Simulation summary

Formula, Symmetry, Case, Method, Remark, Electron affinity [eV], experiment
(010) ditantalum pentoxide surface, #65, 13.1 Å thick film, HSE06@PBE, -, 4.08, Ta2O5 (phase not stated): electron affinity = 3.3 eV
GeSSe, #156, "atomically thin sheet, layer count 1", LAK, doubtful, 5.31, -
(110) chalcopyrite CaGeN2 surface, -, 5.7 Å thick film, HSE06@PBE, -, 2.31, -
ZrHfS4, #12, "atomically thin sheet, layer count 2", HSE06@PBE, -, 4.79, -
ScAlN2, P3m1, "(11-20) surface, 6.7 Å film", GGA-PBE, -, 2.18, -
orthorhombic GeS, Pnma, "sheet, 3 layers", DFT-LDA, -, 3.80, GeS (Pnma): electron affinity = 4.11 eV (photoemission ionisation energy minus band gap)
Mo3Se4S2, -, atomically thin sheet, GGA-PBE, -, 3.96, -
Al3AsSb2, Imm2, "(010) surface, 12.7 Å film", r²SCAN, -, 4.18, -
(100) In3P2Sb surface, #119, 4.4 Å thick film, GGA-PBEsol, -, 3.79, -
InGaSb2, -, "(11-20) film, about 9 Å thick", revTPSS, -, 3.82, -
(100) ZnSrPF surface, #129, 6.1 Å thick film, PBE0@PBE, -, 2.52, -
Sc3InAlN5, I4mm, "(110) surface, 8.9 Å film", DFT-LDA, -, 3.39, -
(001) orthorhombic barium diiodide surface, -, 10.6 Å thick film, GGA-PBEsol, -, 2.72, -
(11-20) layered α-lithium aluminium oxide surface, -, 9.8 Å thick film, GGA-PBE, -, 2.30, -
(0001) ilmenite-type lithium metaniobate surface, #148, 4.7 Å thick film, GGA-PBE, -, 2.72, LiNbO3 (R3c): electron affinity = 1.5 eV
Cs2FI, P4/mbm, "(100) surface, 8.7 Å film", HSE, -, 0.78, -
(11-20) CuPt-ordered Ga2PAs surface, #160, 5.9 Å thick film, r²SCAN, -, 4.90, -
Janus SnSSe, -, "atomically thin sheet, layer count 3", vdW-DF2, doubtful, 5.78, -
Sn2ZrPtS4Se4, -, "neutral Sn-on-Se antisite (next to 1 Pt and 2 Sn) in a sheet, 36-atom cell", GGA-PBE, doubtful, 5.34, -
(110) SnGe surface, #216, "slab thickness 8.6 Å, H-passivated", PBE+D3(BJ), -, 3.80, -
(11-20) O2-type lithium cobalt dioxide surface, -, 5.6 Å thick film, PBE+U, -, 4.30, -
CdGa4As4S, R3m, "(11-20) surface, 6.0 Å film", GGA-PBEsol, -, 4.70, -
SnSeO4, -, sheet, SCAN, -, 4.42, -
AlGaMgO4, R3m, "(11-20) surface, 7.9 Å film", BLYP, -, 3.12, -
(11-20) HgMgO2 surface, #156, 10.1 Å thick film, GGA-PBEsol, -, 5.98, -
(100) AlGa2As2Sb surface, #119, 4.2 Å thick film, vdW-DF-cx, -, 3.75, -
(001) cadmium monoantimonide surface, #61, 17.1 Å thick film, HSE, -, 3.76, -
Sr2ZrSnO6, P4/mbm, "(100) surface, 8.7 Å film", r²SCAN, -, 3.30, -
(110) zincblende aluminum monophosphide surface, -, 17.5 Å thick film, HSE06@PBE, -, 4.29, -
SnSb2Te4, R-3m, "sheet, 2 layers", r2SCAN+rVV10, -, 4.27, -
(11-20) AlInN2 surface, #156, 5.0 Å thick film, GGA-PBE, -, 4.43, -
MoWSe4, -, "Va_Mo^× in a sheet, 36 atoms/cell", GGA-PBEsol, -, 4.89, -